compound; space group; functional; result; measured
beta-Li3Sb; -; LDA; volume 16.4 Å³/atom; volume = 17.64 Å³/atom (diffraction)
Ag2HgGeS3Se; Cm, No. 8; HSE06; calculated smallest direct gap 1.056 eV; -
Pt4Cd; R-3m, No. 166; OFR2; density of states within about 0.2 eV of the Fermi level 1.210 states/eV per atom; -
ZrPtS3Te; P3m1; r2SCAN+rVV10; formation energy -0.95 eV/atom; -